ordered CsSn₂Cl₂.₅Br₂.₅ (space group Cm, No. 8), uniaxial strain ε = +1.2% along [100] by GGA-PBE → a-axis lattice constant 12.22 Å, lattice parameter b 15.73 Å, unit-cell parameter c 8.555 Å, crystal density 3.773 g/cm^3, mean nearest-neighbor separation 2.823 Å, minimum first-shell coordination distance d_min of Cs 3.716 Å
PbSn₄S₅ (space group I4/mmm, No. 139) by PET-OMAD-S (machine-learned potential) → bulk modulus B 60 GPa
ordered AgTa₀.₅Nb₀.₅O₃ (space group R-3, No. 148) by GGA-PBEsol → conduction-band effective mass 0.44 mₑ
TiSSe (space group P3m1, No. 156) by HSE03 → calculated electronic band gap 0.0 eV
Li₂CuW₂O₈ (space group P-1, No. 2), uniaxial strain ε = -3% along [100] by PET-OMat-S (machine-learned potential) → elastic strain energy 4.429 meV atom⁻¹, longitudinal stress in uniaxial tension (+) or compression (−) -4.151 GPa
NbW (space group Pm-3m, No. 221) by GGA-PBEsol → average DOS within approximately ±0.2 eV of the Fermi level 0.582 states/eV per atom, mean Fermi velocity ⟨vF⟩ 8.252 10⁵ m/s, Voigt–Reuss–Hill shear modulus 87.45 GPa, VRH-averaged elastic modulus E 234.9 GPa, second-order elastic constant C11 400.9 GPa, second-order elastic constant C12 173.6 GPa
ilmenite-type LiAsO₃, ε_biax = +1.6% in the (0001) plane by GW (G0W0@PBE) → calculated electronic band gap 5.6 eV
cubic perovskite PbSnO₃, uniaxial strain ε = +2% along [001] by HSE06@PBE → calculated electronic band gap 2.9 eV; vs experiment: unstrained PbSnO3 (Fd-3m): band gap = 2.8 eV (powder, UV-vis diffuse reflectance)
GaTaC2 (space group P63mc), on the lattice of GaVC2 by PET-OMAD-S (machine-learned potential) (remark: without LO-TO splitting) → highest Γ-point phonon frequency 879 cm^-1
K3ClI2 (space group P-3m1), -1.2% biaxial strain in the (11-20) plane by r²SCAN → a-axis lattice constant 4.786 Å, unit-cell parameter c 11.71 Å, crystal density 2.875 g/cm^3, mean nearest-neighbor separation 3.329 Å, minimum first-shell coordination distance d_min of K 3.190 Å, first-shell K bond distance (max.) 3.499 Å
Sc₂O₃ (space group R-3, No. 148) by GGA-PBEsol (remark: without LO-TO splitting) → highest Γ-point phonon frequency 647 cm^-1; vs experiment: Sc2O3 (Ia-3): highest zone-centre phonon = 669 cm⁻¹ (powder, Raman)
ordered InTe₀.₅S₀.₅ (space group P4/mbm, No. 127) by GGA-PBEsol → average volume per atom 28 Å^3/atom
YHg (space group R-3m, No. 166) by rSCAN (remark: doubtful: it includes the strain energy of another functional's geometry) → total energy with respect to the CsCl structure type 143.6 meV atom⁻¹
PtZnO₂ (space group P4/nmm, No. 129), ε_biax = -2.25% in the (001) plane by rev-vdW-DF2 → (001) out-of-plane strain 1.858 %
BaCu₃O₄ (space group Cmmm, No. 65), ε_biax = +3% in the (001) plane by GGA-PBE → calculated electronic band gap 0.0 eV
YOI (space group P4/nmm, No. 129) by GW (G0W0@PBE) → calculated minimum direct band gap 5.108 eV
ordered In₀.₅Ga₀.₅Se₀.₅Te₀.₅, nanosheet by PBE0@PBE → calculated minimum direct band gap 1.788 eV
C15 HfCo₂ by LDA → max. atomic spin moment ms 0.000 Bohr magnetons
rock-salt HgTe, NaCl-type starting structure by optB88-vdW → average DOS within approximately ±0.4 eV of the Fermi level 0.529 states/eV per atom
ordered W₀.₅Mo₀.₅S₀.₇₅Se₁.₂₅ (space group P3m1, No. 156) by PET-OMAD-S+D3(BJ) (machine-learned potential) → average volume per atom 18 Å^3/atom
BaSb₂ (space group P2₁/m, No. 11), uniaxial strain ε = +1.5% along [010] by GGA-PBE → average volume per atom 37 Å^3/atom
Mg2PBr (space group P3m1), -2.4% biaxial strain in the (0001) plane by GGA-PBE → elastic strain energy 9.872 meV atom⁻¹, mean in-plane stress σ∥ (positive = tensile) -2.889 GPa
YPb2TaO6 (space group Amm2), +4.5% uniaxial strain along [010] by r²SCAN+rVV10 (remark: without LO-TO splitting) → highest Γ-point phonon frequency 806 cm^-1
ordered ZnS₀.₂₅Se₀.₂₅Te₀.₅ (space group Pm, No. 6) by revPBE+D3(BJ) → directional harmonic mean hole mass ⟨1/mh*⟩⁻¹ 0.217 mₑ